ZnCdSn₂P₂As₂ (space group C2) by MS1 → calculated lowest direct bandgap 0.373 eV
zircon-type HfSiO₄, -1.5% biaxial strain in the (001) plane by OFR2 → strain energy E_s 6.869 meV per atom, half-trace of the in-plane stress tensor (compression negative) -6.816 GPa
TaW₂B₆ (space group R3̄m), -1% uniaxial strain along [11-20] by PBEsol → lowest zone-centre optic mode frequency (negative when imaginary) 108.0 cm-1
Y₃Au₂In (space group P4/mmm), +1% biaxial strain in the (100) plane by PET-OMat-S (machine-learned potential) → lowest zone-centre optic mode frequency (negative when imaginary) 42.57 cm-1
TiAlCu₂ (space group P4/nmm) by EAM (force field) (remark: doubtful: it relaxed to a cell whose proportions differ from the given one's by over 8%) → average volume per atom 15 Å³/atom; vs lab value: TiAlCu2 (Fm-3m): volume = 13.66 Å³/atom (diffraction)
Ga₄AlP₃As₂ (space group R3m), +3% biaxial strain in the (10-10) plane, other dimensions held by r2SCAN → lowest zone-centre optic mode frequency (negative when imaginary) 50.19 cm-1
CoPt3 (space group I4/mmm) by PET-OMat-S (machine-learned potential) → heat of formation -0.1 eV/atom
BaAgCuZn (space group R3m) by r2SCAN → average volume per atom 24 Å³/atom
Ti₂VBi (space group P4/mmm) by HSEsol+SOC → D(E) averaged from about 0.4 eV below to about 0.4 eV above E_F 0.625 states/eV per atom
LiIrTe₂ (space group P3̄m1) by LDA → bulk modulus B_0 61 GPa
In₄SbPBi₂ (space group I4̄), +2% biaxial strain in the (001) plane by r2SCAN+rVV10 → average volume per atom 34 Å³/atom
InAl₆Sb₃As₄ (space group C2/m) by MACE-MPA-0 (machine-learned potential) → lowest zone-centre optic mode frequency (negative when imaginary) 41.93 cm-1
Pd₂PtAl (space group P4/mmm) by SG4 → c13 192.3 GPa, c33 251.2 GPa, c44 106.9 GPa, ν_H 0.353, polycrystalline longitudinal sound velocity 4.884 km s⁻¹, isotropic aggregate V_S 2.330 km s⁻¹
Cu6InSn (space group P-6m2), on the lattice of Ni6InSn by PBEsol → electron-phonon resistivity at 300 K 4 uOhm cm
TiAuAl (space group F4̄3m) by WC → electron band mass 0.61 m_e
Rb₂KTeH (space group P4/mmm) by vdW-DF2 → calculated energy band gap 2.3 eV